Computed values

Task: estimate the DFT-PBEsol result for K2P2SO5 (space group Imm2) (remark: doubtful).
Answer: b-axis length 8.578 Å, lattice parameter c 8.765 Å and average first-shell bond length around the K site 3.627 Å

Q: What does DFT-r2SCAN give for PbSi4C (space group Imm2) (-3.6% uniaxial strain along [010])?
A: The b-axis length is 3.749 Å, the density ρ is 4.856 g cm⁻³, the mean nearest-neighbour distance is 2.196 Å and the avg. transverse strain ε_T is 0.902 %.

Task: estimate the DFT-PBEsol result for VRbOCl4 (space group C2) (remark: doubtful).
Answer: b-axis length 4.762 Å

Task: estimate the DFT-PBEsol result for AlSnRbF6 (space group P1).
Answer: b-axis length 5.490 Å, lattice parameter c 5.546 Å, density ρ 3.996 g cm⁻³ and mean nearest-neighbour distance 1.971 Å

Q: What does DFT-HSE06 give for CsCuS (space group Cmcm) (remark: doubtful: two programs disagree under PBEsol)?
A: The b-axis length is 12.05 Å.

Q: What does DFT-r2SCAN give for PdScF6 (space group P-1) (remark: doubtful)?
A: The b-axis length is 5.121 Å.

Task: estimate the DFT-PBEsol result for RbPCl6 (space group C2/m) (remark: doubtful).
Answer: b-axis length 7.014 Å

Q: What does DFT-HSE06 give for GeO2 (space group Ima2) (remark: doubtful: two programs disagree under PBEsol)?
A: The b-axis length is 8.474 Å.

Task: estimate the DFT-HSE06 result for Hg3STe2 (space group C2).
Answer: b-axis length 4.839 Å, lattice parameter c 10.16 Å, density ρ 7.673 g cm⁻³ and mean nearest-neighbour distance 2.524 Å

Task: estimate the DFT-r2SCAN result for LiO8 (space group Cm) (external pressure of 1.5 GPa) (remark: doubtful: two programs disagree under PBEsol).
Answer: b-axis length 5.819 Å and maximum first-shell Li–neighbour separation r_max 2.195 Å

Q: What does r²SCAN+D3(BJ) give for P2S (space group C2/m)?
A: The b-axis length is 3.175 Å, the density ρ is 2.377 g cm⁻³, the mean nearest-neighbour distance is 2.178 Å and the average distance from S to its 2 nearest neighbors is 2.154 Å.

Q: What does r²SCAN+D3(BJ) give for C5H3ClN2O2 (space group P1)?
A: The b-axis length is 5.804 Å, the lattice parameter c is 6.999 Å, the density ρ is 1.802 g cm⁻³, the mean nearest-neighbour distance is 1.226 Å, the minimum first-shell coordination distance d_min of H is 1.081 Å and the maximum first-shell H–neighbour separation r_max is 1.084 Å.
As measured, C5H3ClN2O2 (P1) has a = 3.76, b = 5.864, c = 7.019 Å (single crystal, 100 K, single-crystal X-ray diffraction, on the paper's own axes).

Task: estimate the r²SCAN+D3(BJ) result for Ga2Se2S (space group Cm) (-4.5% biaxial strain in the (100) plane).
Answer: b-axis length 3.584 Å, lattice parameter c 5.874 Å and mean nearest-neighbour distance 2.335 Å

Task: estimate the rVV10 result for montroydite (HgO) (space group Pnma).
Answer: b-axis length 5.583 Å, lattice parameter c 3.614 Å and density ρ 10.54 g cm⁻³
In experiments on it, a = 6.613, b = 5.521, c = 3.522 Å (diffraction, on the paper's own axes) and the density is 11.1 g/cm³ (montroydite).

Q: What does DFT-r2SCAN give for ordered GaTe0.5S2.5 (space group P1)?
A: The b-axis length is 6.408 Å and the lattice parameter c is 6.772 Å.

Task: estimate the DFT-r2SCAN result for Ag4YBa (space group C2/m) (remark: doubtful: two programs disagree under PBEsol).
Answer: b-axis length 8.656 Å and lattice parameter c 4.460 Å

Q: What does DFT-r2SCAN give for TeO2 (space group Fdd2)?
A: The b-axis length is 10.39 Å, the lattice parameter c is 4.496 Å, the density ρ is 5.532 g cm⁻³, the mean nearest-neighbour distance is 1.885 Å, the minimum first-shell coordination distance d_min of Te is 1.885 Å and the maximum first-shell Te–neighbour separation r_max is 2.129 Å.
Measurements on TeO2 (paratellurite, P41212) find a density of 5.99 g/cm³ (298 K).

Task: estimate the DFT-PBEsol result for orthorhombic InS (space group Pnnm).
Answer: b-axis length 10.67 Å, lattice parameter c 3.947 Å, density ρ 5.307 g cm⁻³ and mean nearest-neighbour distance 2.514 Å
In the lab, it shows a = 4.443, b = 10.642, c = 3.94 Å (diffraction, on the paper's own axes) and a density of 5.18 g/cm³.

Q: What does rVV10 give for Sb2Te5 (space group C2/m)?
A: The b-axis length is 4.266 Å, the lattice parameter c is 9.085 Å, the density ρ is 5.656 g cm⁻³, the mean nearest-neighbour distance is 2.979 Å, the angle β between the conventional lattice vectors a and c is 118.1 deg and the average distance from Sb to its 3 nearest neighbors is 2.955 Å.